DFT results

[r2SCAN] Al2AsIn3Sb4 [R3m, no. 160], -0.5% biaxial strain in the (0001) plane: lattice constant a = 4.444 angstrom, c lattice constant = 54.80 angstrom, ρ = 5.104 g/cm3, average nearest-neighbor distance = 2.677 angstrom, shortest In–X distance (X in the first shell) = 2.695 angstrom, longest In–X distance (X = first-shell neighbor) = 2.831 angstrom
[r2SCAN] ordered Ga0.25Al0.75N [P3m1, no. 156], +1.5% uniaxial strain along [0001]: lattice constant a = 3.117 angstrom, c lattice constant = 10.22 angstrom, ρ = 3.990 g/cm3, average nearest-neighbor distance = 1.904 angstrom, shortest Al–X distance (X in the first shell) = 1.897 angstrom, longest Al–X distance (X = first-shell neighbor) = 1.911 angstrom
[r2SCAN] HfMoNiZr [P4mm, no. 99]: lattice constant a = 3.287 angstrom, c lattice constant = 6.385 angstrom, ρ = 10.21 g/cm3, average nearest-neighbor distance = 2.811 angstrom, mean bond length at the Mo site for 14-fold coordination = 3.011 angstrom
[r2SCAN] CaF6Sn [P312, no. 149]: lattice constant a = 5.251 angstrom, c lattice constant = 5.105 angstrom, ρ = 3.715 g/cm3, average nearest-neighbor distance = 2.009 angstrom, shortest F–X distance (X in the first shell) = 1.973 angstrom, longest F–X distance (X = first-shell neighbor) = 1.973 angstrom
[r2SCAN] vacancy-ordered double perovskite Br6Cs2Te [Fm-3m, no. 225]: lattice constant a = 11.06 angstrom, ρ = 4.285 g/cm3, average nearest-neighbor distance = 2.986 angstrom; vs experiment: a = 10.873 Å (diffraction)
[r2SCAN+rVV10] PbO [Pnma]: lattice constant a = 12.05 angstrom, b-axis length = 3.494 angstrom, c lattice constant = 3.566 angstrom, ρ = 9.870 g/cm3, average nearest-neighbor distance = 2.218 angstrom, shortest O–X distance (X in the first shell) = 2.218 angstrom; vs experiment: PbO (phase not stated): density = 9.5 g/cm³ (given as specific gravity)
[r2SCAN] Al2GaInN4 [P-42m, no. 111], at 5 GPa: lattice constant a = 4.521 angstrom, c lattice constant = 4.517 angstrom, ρ = 5.297 g/cm3, average nearest-neighbor distance = 1.927 angstrom, shortest Al–X distance (X in the first shell) = 1.893 angstrom, longest Al–X distance (X = first-shell neighbor) = 1.893 angstrom
[HSE06] AsCs2F6Rb [Fm-3m, no. 225]: lattice constant a = 9.499 angstrom, ρ = 4.186 g/cm3, average nearest-neighbor distance = 2.382 angstrom
[r2SCAN+rVV10] 1T-MnSe2: lattice constant a = 3.574 angstrom, c lattice constant = 5.661 angstrom, ρ = 5.645 g/cm3, average nearest-neighbor distance = 2.485 angstrom, mean bond length at the Mn site for 6-fold coordination = 2.485 angstrom
[r2SCAN] HNaSeZn [R-3m, no. 166]: lattice constant a = 3.957 angstrom, c lattice constant = 32.31 angstrom, ρ = 3.829 g/cm3, average nearest-neighbor distance = 2.105 angstrom
[r2SCAN] CoInIrLu [Imm2, no. 44]: lattice constant a = 4.556 angstrom, b-axis length = 4.557 angstrom, c lattice constant = 6.439 angstrom, ρ = 13.44 g/cm3, average nearest-neighbor distance = 2.789 angstrom, mean bond length at the Lu site for 8-fold coordination = 2.789 angstrom
[r2SCAN] white tin (Sn), +1% biaxial strain in the (110) plane: lattice constant a = 5.877 angstrom, c lattice constant = 3.238 angstrom, ρ = 7.052 g/cm3, average nearest-neighbor distance = 3.048 angstrom, shortest Sn–X distance (X in the first shell) = 3.048 angstrom, longest Sn–X distance (X = first-shell neighbor) = 3.238 angstrom; vs experiment: unstrained Sn (tetragonal, I41/amd): a = 5.832, c = 3.182 Å (powder, 298 K, X-ray diffraction); unstrained Sn (β (white), I41/amd): density = 7290 kg/m³ (293 K)
[HSE06] O6Pb2SbY [C2/m, no. 12]: lattice constant a = 10.01 angstrom, b-axis length = 5.843 angstrom, c lattice constant = 5.948 angstrom, ρ = 8.382 g/cm3, average nearest-neighbor distance = 2.123 angstrom, angle between the a and c axes of the conventional cell = 124.8 deg
[r2SCAN] CaZrPbO5 [P-1], -1.2% uniaxial strain along [100]: lattice constant a = 5.458 angstrom, b-axis length = 6.365 angstrom, c lattice constant = 7.641 angstrom, ρ = 6.157 g/cm3, average nearest-neighbor distance = 2.110 angstrom, shortest Pb–X distance (X in the first shell) = 2.078 angstrom
[r2SCAN] Pb2SeTe [R-3m], -1.5% biaxial strain in the (0001) plane: lattice constant a = 4.427 angstrom, c lattice constant = 44.68 angstrom, ρ = 8.158 g/cm3, average nearest-neighbor distance = 3.144 angstrom, shortest Te–X distance (X in the first shell) = 3.229 angstrom, longest Te–X distance (X = first-shell neighbor) = 3.233 angstrom
[HSE06] AlAs4Ga2In [Pmm2, no. 25], +0.8% biaxial strain in the (100) plane: lattice constant a = 4.067 angstrom, b-axis length = 4.122 angstrom, c lattice constant = 11.70 angstrom, ρ = 4.917 g/cm3, average nearest-neighbor distance = 2.496 angstrom, shortest In–X distance (X in the first shell) = 2.618 angstrom
[r2SCAN] ordered Ba0.5Ca0.5N2 [C2, no. 5], -2% biaxial strain in the (001) plane: lattice constant a = 6.540 angstrom, b-axis length = 4.090 angstrom, c lattice constant = 7.023 angstrom, ρ = 4.248 g/cm3, average nearest-neighbor distance = 1.637 angstrom, shortest Ca–X distance (X in the first shell) = 2.324 angstrom
[r2SCAN] C15 Co2Nb [Fd-3m, no. 227]: lattice constant a = 6.674 angstrom, ρ = 9.418 g/cm3, average nearest-neighbor distance = 2.495 angstrom, shortest Nb–X distance (X in the first shell) = 2.767 angstrom, longest Nb–X distance (X = first-shell neighbor) = 2.890 angstrom; vs experiment: a = 6.755 Å (MgCu2 type)
[r2SCAN] Au3BiSb2Sn6 [C2/m, no. 12]: lattice constant a = 7.356 angstrom, b-axis length = 12.73 angstrom, c lattice constant = 7.123 angstrom, ρ = 9.312 g/cm3, average nearest-neighbor distance = 2.886 angstrom, angle between the a and c axes of the conventional cell = 110.1 deg
[HSE06] Ca2BiBr [R-3m]: lattice constant a = 4.640 angstrom, c lattice constant = 21.52 angstrom, ρ = 4.580 g/cm3, average nearest-neighbor distance = 3.174 angstrom, shortest Bi–X distance (X in the first shell) = 3.119 angstrom, longest Bi–X distance (X = first-shell neighbor) = 3.119 angstrom
[r2SCAN] AlAuHf [F-43m, no. 216]: lattice constant a = 6.250 angstrom, ρ = 10.95 g/cm3, average nearest-neighbor distance = 2.706 angstrom
[HSE06] scheelite CaO4W: lattice constant a = 5.263 angstrom, c lattice constant = 11.40 angstrom, ρ = 6.055 g/cm3, average nearest-neighbor distance = 1.893 angstrom, shortest O–X distance (X in the first shell) = 1.780 angstrom, longest O–X distance (X = first-shell neighbor) = 1.780 angstrom; vs experiment: a = 5.243, c = 11.374 Å (diffraction), density = 6.06 g/cm³ (scheelite, 298 K)
[r2SCAN] MgZnSSe [P63mc], at 1 GPa: lattice constant a = 3.995 angstrom, c lattice constant = 12.95 angstrom, ρ = 3.726 g/cm3, average nearest-neighbor distance = 2.383 angstrom, shortest S–X distance (X in the first shell) = 2.328 angstrom, longest S–X distance (X = first-shell neighbor) = 2.423 angstrom
[r2SCAN] La2Pd2PBiO2 [P4mm], at 5 GPa: lattice constant a = 4.202 angstrom, c lattice constant = 8.459 angstrom, ρ = 8.479 g/cm3, average nearest-neighbor distance = 2.413 angstrom, shortest La–X distance (X in the first shell) = 2.363 angstrom, longest La–X distance (X = first-shell neighbor) = 2.411 angstrom
[r2SCAN] PtS [P42/mmc]: lattice constant a = 3.496 angstrom, c lattice constant = 6.112 angstrom, ρ = 10.10 g/cm3, average nearest-neighbor distance = 2.322 angstrom, shortest Pt–X distance (X in the first shell) = 2.322 angstrom, longest Pt–X distance (X = first-shell neighbor) = 2.322 angstrom; vs experiment: a = 3.48, c = 6.11 Å (tetragonal, X-ray diffraction), density = 10.04 g/cm³ (298 K)
[r2SCAN] BaLu4O8Pb [Amm2, no. 38], +1.5% biaxial strain in the (001) plane: lattice constant a = 11.39 angstrom, b-axis length = 3.395 angstrom, c lattice constant = 10.86 angstrom, ρ = 9.273 g/cm3, average nearest-neighbor distance = 2.264 angstrom, shortest Pb–X distance (X in the first shell) = 2.393 angstrom
[r2SCAN] Au2Ge2ScY [P3m1, no. 156]: lattice constant a = 4.374 angstrom, c lattice constant = 7.157 angstrom, ρ = 9.425 g/cm3, average nearest-neighbor distance = 2.705 angstrom
[r2SCAN+D3(BJ)] Hf2S5SeTi [Cm, no. 8], +4.5% uniaxial strain along [100]: lattice constant a = 13.83 angstrom, b-axis length = 3.577 angstrom, c lattice constant = 8.511 angstrom, ρ = 5.300 g/cm3, average nearest-neighbor distance = 2.496 angstrom, shortest Se–X distance (X in the first shell) = 2.581 angstrom
[r2SCAN] Ag2AlBS4 [I-4, no. 82]: lattice constant a = 5.589 angstrom, c lattice constant = 9.549 angstrom, ρ = 4.250 g/cm3, average nearest-neighbor distance = 2.137 angstrom, shortest Al–X distance (X in the first shell) = 2.264 angstrom, longest Al–X distance (X = first-shell neighbor) = 2.264 angstrom
[r2SCAN] Al2B2GaN5 [Imm2, no. 44]: lattice constant a = 2.875 angstrom, b-axis length = 14.27 angstrom, c lattice constant = 4.209 angstrom, ρ = 4.141 g/cm3, average nearest-neighbor distance = 1.693 angstrom, shortest N–X distance (X in the first shell) = 1.581 angstrom
[r2SCAN] AlNi6Zr [P4/mmm, no. 123], +3% biaxial strain in the (110) plane: lattice constant a = 3.680 angstrom, c lattice constant = 7.285 angstrom, ρ = 7.927 g/cm3, average nearest-neighbor distance = 2.517 angstrom, shortest Ni–X distance (X in the first shell) = 2.511 angstrom, longest Ni–X distance (X = first-shell neighbor) = 2.669 angstrom
[r2SCAN] N2SeTh2 [P-3m1, no. 164], -1% uniaxial strain along [1-100]: lattice constant a = 4.014 angstrom, c lattice constant = 7.210 angstrom, ρ = 9.358 g/cm3, average nearest-neighbor distance = 2.529 angstrom, shortest Th–X distance (X in the first shell) = 2.374 angstrom, longest Th–X distance (X = first-shell neighbor) = 2.396 angstrom; vs experiment: unstrained N2SeTh2 (Ce2O2S type, P-3m1): a = 4.029, c = 7.156 Å (X-ray diffraction), density = 9.43 g/cm³ (X-ray density, X-ray diffraction)